Task: estimate the DSH result for monoclinic Bi2InS4Cl [C2/m].
Answer: theoretical smallest direct gap 2.615 eV

Task: estimate the r2SCANh result for fergusonite yttrium niobate [C2/c].
Answer: theoretical smallest direct gap 5.219 eV
In the lab, it shows a band gap of 4.4 eV (transmittance).

Q: What does HSE06 give for rhombohedral yttrium scandium aluminum nitride (Y3Sc3Al2N8) [R3m]?
A: The theoretical smallest direct gap is 1.862 eV.

Task: estimate the HSE06+D3(BJ) result for orthorhombic C14H8ClNO2 [P212121] (at 1.5 GPa) (remark: doubtful: the cell isn't fully relaxed).
Answer: theoretical smallest direct gap 2.755 eV

Task: estimate the HSE12 result for orthorhombic indium aluminum phosphide (In7AlP8) [Amm2].
Answer: theoretical smallest direct gap 1.947 eV

Q: What does HSE06 give for SiSe2 [P21/c] (-1% uniaxial strain along [010])?
A: The theoretical smallest direct gap is 3.254 eV, the energy relative to the unstrained cell is 0.148 meV/atom and the uniaxial stress, positive in tension is -0.197 GPa.

Task: estimate the r2SCAN result for cubic perovskite LAO (-2% biaxial strain in the (001) plane).
Answer: theoretical smallest direct gap 3.869 eV
When unstrained LaAlO3 (R-3c) is measured, the band gap is 5.6 eV (single crystal, optical measurement).

Q: What does r2SCAN give for Pb6SSe4Te [P3m1] (+2.4% biaxial strain in the (0001) plane)?
A: The theoretical smallest direct gap is 0.739 eV.

Task: estimate the DD-RSH-CAM result for tetragonal barium orthotitanate (Ba2TiO4) [I4/mmm].
Answer: theoretical smallest direct gap 4.661 eV

Q: What does HSE06+D3 give for triclinic C4H8N2O2Se [P-1] (+3% uniaxial strain along [010])?
A: The theoretical smallest direct gap is 3.561 eV and the uniaxial stress, positive in tension is 0.236 GPa.

Q: What does evGW0@r2SCAN give for monoclinic Cs2KHSe2O8 [C2/m]?
A: The theoretical smallest direct gap is 7.907 eV.

Task: estimate the HSE06 result for LaSH [P-6m2].
Answer: theoretical smallest direct gap 3.445 eV and hole mass (harmonic mean over directions) 0.389 m_e